DFT results

trirutile-type lithium hexafluorotitanate; evGW@r2SCAN; calculated band gap: 11.33 eV
ordered Sn₀.₅Si₂.₅N₄ (Pm), +6.75% shear strain between [010] and [001]; evGW@r2SCAN; calculated band gap: 5.40 eV
TaMoNiAl (F-43m), +1.5% uniaxial strain along [001], other dimensions held; TPSS; calculated band gap: 0.00 eV
Au9In4 (P-43m), -1.5% biaxial strain in the (001) plane; r2SCAN meta-GGA; calculated band gap: 0.00 eV
BaGd2Se3 (C2/m), +0.8% biaxial strain in the (100) plane; DFT (PBEsol); calculated band gap: 0.00 eV
molybdenum platinum sulfide Mo₂PtS₆ (P3̄m1), on the lattice of Zr2PtS6; PBEsol+DMFT; calculated band gap: 0.00 eV
FeCoMn (Pnma), +1% uniaxial strain along [010]; HSE12s; calculated band gap: 0.00 eV
Gd3SbO3 (C2/m), at 5 GPa; r2SCAN meta-GGA (remark: not the ground state); calculated band gap: 0.61 eV
Sn4SO7 (R3), +3% shear strain between [0001] and [1-100]; HSE06 hybrid DFT; calculated band gap: 1.47 eV
LiSeAsO (Cm); MS2; calculated band gap: 1.01 eV
palladium diselenide (P2₁/c), -1% biaxial strain in the (010) plane; r2SCAN+rVV10; calculated band gap: 0.43 eV [experimental value: unstrained PdSe2 (layered pentagonal, Pbca): band gap 0.5 eV (optical transmission and reflection)]
Ge₂HfSiO₈ (Pmmm); DD-r2SCANH; calculated band gap: 4.50 eV
C₉H₅N (P1̄); r2SCAN+D3(BJ); calculated band gap: 3.08 eV
C₄H₇BrINS₂ (Cc); M08-HX; calculated band gap: 5.97 eV
rubidium strontium cadmium antimonide Rb₂SrCdSb₂ (P4̄m2); HSE06 hybrid DFT; calculated band gap: 1.11 eV
ordered Ni₃Si₀.₅Ge₀.₅ (P4/mmm), +2% uniaxial strain along [100], other dimensions held; HSE06 hybrid DFT; calculated band gap: 0.00 eV
TaMo intermetallic (Fd3̄m); r2SCAN meta-GGA; calculated band gap: 0.00 eV
lanthanum cobalt germanide LaCoGe (P4/nmm), spins alternating (001) planes; HISS; calculated band gap: 0.00 eV
Ge₄SiC₃ (P6̄m2); r2SCAN+rVV10; calculated band gap: 0.40 eV
Hf3Ta4N7 (C2/m); HSE06 hybrid DFT; calculated band gap: 0.00 eV
C4H4GaI3N2 (P-1), +1.6% biaxial strain in the (001) plane; HSE06+D3(BJ); calculated band gap: 3.34 eV
Ge₂Bi₂Se₅ (Cm); MGGAC; calculated band gap: 0.81 eV
GaSe (Fm-3m); HSE06 hybrid DFT; calculated band gap: 0.00 eV [experimental value: GaSe (phase not stated): band gap 2.02 eV]
SrCa3Hf4Sb8 (R-3m), at 4 GPa; r2SCAN meta-GGA; calculated band gap: 0.00 eV
Ta₈Nb₂Pd intermetallic (C2/m); DFT-LDA; calculated band gap: 0.00 eV
Nb₂MoNi intermetallic (P4/mmm); DFT-LDA; calculated band gap: 0.00 eV
C₆H₁₄N₂ (P2₁/c), +2.25% biaxial strain in the (001) plane, other dimensions held; HSE06+D3; calculated band gap: 5.72 eV
magnesium tin oxide MgSn₃O₄ (P4mm), at 1 GPa; HSE06 hybrid DFT; calculated band gap: 1.30 eV
SrPS4 (P-1); evGW0@r2SCAN; calculated band gap: 3.85 eV
yttrium pentaphosphide (P2₁/m), +1% uniaxial strain along [100]; M06-2X; calculated band gap: 2.75 eV
ordered Mg₀.₂Zn₀.₈Se₀.₈Te₀.₂ (Imm2), -3.6% biaxial strain in the (001) plane; r2SCAN meta-GGA; calculated band gap: 1.62 eV
strontium manganese iron oxide Sr₃MnFeO₇ (Cmcm); PBEsol+DMFT (remark: not the ground state); calculated band gap: 0.00 eV